First-principles data

At the r²SCAN level, Ca2TiZrO6 [P4/mmm] (at 2 GPa) shows a V/N of 12.6 Å^3/atom.

According to MACE-MPA-0 (machine-learned potential), TiNbN2 [Imma] has a V/N of 10.2 Å^3/atom.

At the PBEsol level, Cd3SSeTe [I4mm] shows a V/N of 23.4 Å^3/atom.

According to PBE+D3(BJ), BiVSe4 [P-6m2] has a V/N of 23.0 Å^3/atom.

According to PBE, Sr3Ru2SnO9 [P4/mmm] (-2% isotropic strain within the (110) plane) has a V/N of 12.7 Å^3/atom.

At the LDA level, ReFe3Ge8 [C222] shows a V/N of 14.0 Å^3/atom.

According to PET-OMat-S (machine-learned potential), Y4AgHg2In [R-3m] has a V/N of 25.7 Å^3/atom.

At the PBE level, B2 CoTi [Pm-3m] (remark: doubtful) shows a V/N of 13.1 Å^3/atom.

At the rVV10 level, cobaltous chloride (CoCl2) [P-3m1] shows a V/N of 20.7 Å^3/atom. In the lab, CoCl2 (R-3m) shows a volume of 21.09 Å³/atom (diffraction).

According to PBEsol, anti-CdI2-type Ti2O [P-3m1] (at 2 GPa) has a V/N of 11.8 Å^3/atom.

According to PET-OMat-S (machine-learned potential), TaAs [I41md] has a V/N of 17.6 Å^3/atom.

At the r²SCAN level, LiGaSTe [Fmmm] (at 1 GPa) shows a V/N of 20.5 Å^3/atom.

At the LDA level, GeSiCSn [R3m] (-2% uniaxial strain parallel to [0001]) shows a V/N of 17.5 Å^3/atom.

At the PET-OMat-S (machine-learned potential) level, Al2InN3 [P-3m1] (+2% isotropic strain within the (0001) plane) shows a V/N of 10.3 Å^3/atom.

At the PBE level, Ti6CN5 [C2/m] (+3% isotropic strain within the (001) plane) shows a V/N of 10.1 Å^3/atom.

According to PBE+D3(BJ), NbMoS3Se [P3m1] has a V/N of 18.5 Å^3/atom.